DFT (PBEsol) predicts that InO3Si in P-31m has a CBM effective mass of 0.34 m_0.
DFT (PBEsol) predicts that Sc on the Ta site in HfSi6TaV in P2 (1-in-4 replacement) has a DOS near EF (about ±0.4 eV) of 0.316 states/eV per atom.
hybrid DFT (HSE06) predicts that rock salt strontium polonide has an atomic volume of 40.1 Å3/atom. Measurements on it find a volume of 39.23 Å³/atom (diffraction).
vdW-DF2 gives W substituting for Mo in Ti2MoPd in P4/mmm (1 in 8) a DOS near EF (about ±0.4 eV) of 0.768 states/eV per atom.
hybrid DFT (HSE06) predicts that V2W5(001) in C2/m (thickness t = 6.9 Å) has a work function Φ of 3.90 eV.
rigid-ion Morse (force field) predicts that Ruddlesden-Popper Ba2ZrO4 in I4/mmm has an atomic volume of 17.0 Å3/atom. Measurements on Ba2ZrO4 (I4/mmm) find a volume of 17.16 Å³/atom (diffraction).
hybrid DFT (HSE06) gives As2LaMg2(10-11) in P-3m1 (thickness t = 10.0 Å) a DOS near EF (about ±0.2 eV) of 0.364 states/eV per atom.
mBEEF predicts that As2LaO8Sr in I-4 has a DOS near EF (about ±0.4 eV) of 0.780 states/eV per atom.
hybrid DFT (HSE06) predicts that Sn3Y5(100) in I4/mcm (thickness t = 11.9 Å) (remark: doubtful: it includes the strain energy of another functional's geometry) has a surface energy γ of 1.13 J/m^2.
TASK predicts that a neutral vacant H site (site 3 of 3) in BaH4O3 in Pmc2_1 (32-atom supercell) has a total magnetic moment per cell of 1 Bohr magnetons and a maximum local spin moment of 0.598 Bohr magnetons.
revM11 gives Bi on the Si site in Ca2GeN4Si in I-4 (1-in-4 replacement) a theoretical HOMO-LUMO gap of 5.702 eV, a total magnetic moment per cell of 1 Bohr magnetons and a maximum local spin moment of 0.176 Bohr magnetons.
DFT (PBEsol) gives ordered Cd0.2Zn0.8O in I-4 a bulk modulus of 136 GPa.
hybrid DFT (HSE06) gives ordered CSi0.5Ge2.5 in Pm (remark: doubtful: it includes the strain energy of another functional's geometry) an enthalpy of formation of 0.39 eV per atom.
hybrid DFT (HSE06) predicts that MoN2Ta(11-20) in P-6m2 (thickness t = 7.2 Å) has a DOS near EF (about ±0.2 eV) of 0.420 states/eV per atom.
DFT (PBEsol) predicts that GaOSc3 in Pmmm has an atomic volume of 16.3 Å3/atom.
rSCAN predicts that a neutral vacant H site in CrH6Sc2 in Fm-3m (36-atom cell, chemical potentials of the pure elements) (remark: doubtful: it includes the strain energy of another functional's geometry) has an E_form of 1.56 eV.